DFT results

Q: What does r²SCAN give for Mn$_{2}$Ga$_{3}$ intermetallic (space group P4/m, tetragonal) (magnetic ordering: ferromagnetic)?
A: The density of electronic states g(E) within roughly 0.4 eV on either side of the Fermi level is 0.446 states/eV per atom, the spin polarisation near the Fermi level is -15.63 % and the maximum site-projected spin moment is 3.312 Bohr magnetons.

Task: estimate the GGA-PBEsol result for GdAu$_{2}$Li intermetallic (space group Fm$\bar{3}$m, cubic).
Answer: calculated band gap 0.00 eV

Task: estimate the HSE result for Co$_{2}$AgPd intermetallic (space group P2$_{1}$/m, monoclinic) (lattice fixed to that of Co$_{2}$NiPd).
Answer: calculated band gap 0.00 eV

Task: estimate the HSE result for Cs2Rb2KCuP2 (space group R-3m).
Answer: calculated minimum vertical band gap 1.630 eV and hole effective mass (harmonic mean over directions) 1.506 m0

Task: estimate the HSE result for lanthanum chromium carbide (La$_{2}$Cr$_{2}$C$_{3}$) (space group C2/m, monoclinic).
Answer: density of electronic states g(E) within roughly 0.2 eV on either side of the Fermi level 0.366 states/eV per atom

Q: What does MACE-MPA-0 (machine-learned potential) give for potassium strontium antimonide (KSrSb) (space group P6$_{3}$/mmc, hexagonal)?
A: The elastic stiffness c44 is 19.39 GPa, the isotropic Poisson ratio (VRH) is 0.244, the v$_{L}$ (polycrystal) is 3.290 km/s, the isotropic aggregate V$_{S}$ is 1.914 km/s and the Debye temperature Θ$_{D}$ from the average sound velocity is 193.1 K.

Task: estimate the GGA-PBEsol result for MgGa2GeO6 (space group R3) (on the lattice of MgGa2SnO6).
Answer: absorption edge at α = 10 μm⁻¹ 3.687 eV, optical reflectivity at a wavelength of 589 nm 14.11 %, n at 589 nm 2.204, absorption index k at 589 nm 0.000, n at 193 nm 2.240 and absorption index k at 193 nm 0.759

Q: What does PBEsol+D3 give for cubic CaSiO3 perovskite (space group Pm-3m) (-3% uniaxial strain along [001])?
A: The hole effective mass (harmonic mean over directions) is 0.862 m0, the elastic strain energy is 8.828 meV/atom and the σ (uniaxial, tension positive) is -10.69 GPa.

Task: estimate the PBEsol+DMFT result for Ti$_{3}$Co$_{13}$ intermetallic (space group P$\bar{6}$m2, hexagonal).
Answer: largest lasting magnetic moment of any d shell in the paramagnetic regime 0.556 Bohr magnetons, max. d-shell μ$_{inst}$ 1.615 Bohr magnetons and mass enhancement factor 1.745

Task: estimate the r²SCAN result for strontium calcium gallium oxide (SrCa$_{2}$Ga$_{4}$O$_{9}$) (space group R32, rhombohedral) (lattice fixed to that of SrCa$_{2}$In$_{4}$O$_{9}$) (remark: doubtful).
Answer: hole effective mass (harmonic mean over directions) 2.116 m0

Q: What does r2SCAN+rVV10 give for PbSe (space group Cmcm)?
A: The atomic volume is 28.5 A^3/atom.
Experimentally, PbSe (Fm-3m) has a volume of 28.67 Å³/atom (298 K, diffraction).

Task: estimate the GGA-PBEsol result for lanthanum chromium selenide (LaCr$_{4}$Se$_{8}$) (space group R$\bar{3}$m, rhombohedral) (magnetic ordering: ferromagnetic).
Answer: atomic volume 23.4 A^3/atom

Q: What does r2SCAN+D3(BJ) give for carbon disulfide (CS$_{2}$) (space group Pa$\bar{3}$, cubic)?
A: The incompressibility is 7 GPa.

Task: estimate the LDA result for platinum gold antimonide (PtAuSb$_{2}$) (space group P$\bar{3}$m1, trigonal).
Answer: Debye temperature Θ$_{D}$ from the average sound velocity 165.6 K

Q: What does LDA+U give for C6H14Fe2N4O4Se2 (space group P-1) (remark: doubtful)?
A: The average electron effective mass is 8.89 m0.

Task: estimate the GGA-PBEsol result for BaRh$_{3}$Zn$_{2}$ intermetallic (space group P6/mmm, hexagonal) (-1.2% (0001) biaxial strain).
Answer: calculated band gap 0.00 eV

Q: What does GGA-PBEsol give for CuMnO2 (space group P-1) (+2% uniaxial strain along [100])?
A: The net magnetization is 0.00 Bohr magnetons per atom.

Q: What does GGA-PBEsol give for Hg$_{4}$SiGe$_{3}$ (space group R3m, rhombohedral) (lattice fixed to that of Sn$_{4}$SiGe$_{3}$)?
A: The calculated band gap is 0.00 eV.

Task: estimate the AM05 result for La2PdAs2 (space group P63/mmc) (at 0.5 GPa).
Answer: density of electronic states g(E) within roughly 0.2 eV on either side of the Fermi level 0.229 states/eV per atom

Task: estimate the rev-vdW-DF2 result for 1T-PtSe2 (space group P-3m1) (+1.12% shear strain between [1-100] and [11-20]).
Answer: density of electronic states g(E) within roughly 0.2 eV on either side of the Fermi level 0.283 states/eV per atom, Fermi velocity averaged over the Fermi surface 4.313 10⁵ m/s, elastic strain energy 0.467 meV/atom and shear component of the stress tensor 0.658 GPa

Task: estimate the GGA-PBEsol result for Pd$_{4}$ZrW$_{2}$Ge$_{2}$Si$_{2}$ (space group Immm, orthorhombic).
Answer: calculated band gap 0.00 eV

Q: What does r²SCAN give for InBNSb (space group P3m1, trigonal)?
A: The density of electronic states g(E) within roughly 0.2 eV on either side of the Fermi level is 0.201 states/eV per atom.

Task: estimate the r2SCAN+rVV10 result for AgCu$_{4}$NiSn$_{2}$ intermetallic (space group Pm, monoclinic) (+2% (010) biaxial strain).
Answer: density of electronic states g(E) within roughly 0.2 eV on either side of the Fermi level 0.379 states/eV per atom

Task: estimate the MACE-MPA-0 (machine-learned potential) result for Ag2AlGaO4 (space group C2/m).
Answer: elastic stiffness c44 29.23 GPa, maximum phonon frequency at Γ (simulation cell) 656.4 cm^-1, isotropic Poisson ratio (VRH) 0.317, v$_{L}$ (polycrystal) 5.948 km/s, isotropic aggregate V$_{S}$ 3.081 km/s and Debye temperature Θ$_{D}$ from the average sound velocity 448.3 K

Task: estimate the r²SCAN result for HfZr$_{2}$Hg$_{3}$ intermetallic (space group I4/mmm, tetragonal).
Answer: E$_{f}$ -0.15 eV per atom

Task: estimate the r2SCAN+rVV10 result for vanadium cobalt germanide (VCo$_{6}$Ge$_{6}$) (space group P6/mmm, hexagonal) (lattice fixed to that of HfCo$_{6}$Ge$_{6}$).
Answer: calculated band gap 0.00 eV

Task: estimate the GGA-PBEsol result for FeCo$_{2}$Ga$_{3}$ intermetallic (space group P4/mmm, tetragonal).
Answer: a-axis lattice constant 2.844 angstrom, lattice parameter c 8.517 angstrom, theoretical density 9.231 g cm⁻³, average distance from each atom to its closest neighbor 2.454 angstrom, minimum first-shell coordination distance d$_{min}$ of Fe 2.454 angstrom and largest Fe–ligand distance in the first coordination shell 2.454 angstrom

Task: estimate the PET-OMat-S (machine-learned potential) result for titanium nickel silicide (TiNi$_{2}$Si$_{3}$) (space group I4/mmm, tetragonal) (remark: without LO-TO splitting).
Answer: highest Γ-point phonon frequency 480 cm^-1

Task: estimate the rev-vdW-DF2 result for SiCl4 (space group I-43m) (remark: doubtful: two programs disagree under rev-vdW-DF2).
Answer: atomic volume 32.1 A^3/atom

Q: What does MVS give for hafnium scandium gallium nitride (Hf$_{6}$ScGaN) (space group F$\bar{4}$3m, cubic)?
A: The density of electronic states g(E) within roughly 0.2 eV on either side of the Fermi level is 1.058 states/eV per atom.

Q: What does LDA give for GaBPAs (space group R3m) (+2.4% biaxial strain in the (0001) plane)?
A: The atomic volume is 17.3 A^3/atom.

Q: What does GGA-PBEsol give for magnesium zirconium lead oxide (Mg$_{2}$ZrPbO$_{6}$) (space group R3, rhombohedral) ((0001) in-plane biaxial strain of +3%, no out-of-plane cell relaxation) (remark: doubtful)?
A: The hole effective mass (harmonic mean over directions) is 2.529 m0.